trigonal ordered In0.5Al0.5N (space group P3m1), uniaxial [0001] strain of -1.5% / PBEsol / strain averaged over the two transverse directions 0.408 %
simple cubic Sb / RPBE+D3 (remark: doubtful) / density of electronic states g(E) within roughly 0.2 eV on either side of the Fermi level 0.486 states/eV per atom
tetragonal BiAsO4 (space group I-4) / HSE06 / calculated Eg 4.58 eV
TiW (space group P4/mmm) / PBE / formation enthalpy 0.15 eV atom⁻¹
hexagonal ZrP2 (space group P6/mmm) / PBEsol / density of electronic states g(E) within roughly 0.2 eV on either side of the Fermi level 0.592 states/eV per atom / average electron speed at the Fermi level 6.912 10⁵ m/s
tetragonal Ca2BiTaO6 (space group I4/m), at 5 GPa / PBE / ΔV/V0 -3.584 %
orthorhombic ordered Si0.5Ge0.5 (space group Pmm2), +1.5% (001) biaxial strain / LDA (remark: without LO-TO splitting) / maximum zone-center phonon frequency (no LO-TO splitting) 467 cm⁻¹ [measured: Si0.5Ge0.5 (diamond-type random alloy, Fd-3m): highest zone-centre phonon = 490 cm⁻¹ (film, 300 K, Raman scattering)]
tetragonal InGa2ScN4 (space group P-42m), +2% [100] uniaxial strain, lateral dimensions fixed / GLLB-SC / calculated Eg 2.99 eV
hexagonal CsVBr3 (space group P6_3/mmc) / PBE (remark: not the ground state) / magnetic moment per atom 0.60 μB/atom
trigonal ScCu2GaO4 (space group P-3m1), -3% (0001) biaxial strain / PBE / mean in-plane stress (negative in compression) -7.759 GPa
CsCl-type AlPd, uniaxial [110] strain of -1.6% / PBEsol (remark: without LO-TO splitting) / maximum zone-center phonon frequency (no LO-TO splitting) 249 cm⁻¹
orthorhombic Co3Pd3In2Sn2 (space group Pmm2) / revPBE (remark: doubtful: it includes the strain energy of another functional's geometry) / formation enthalpy 0.02 eV atom⁻¹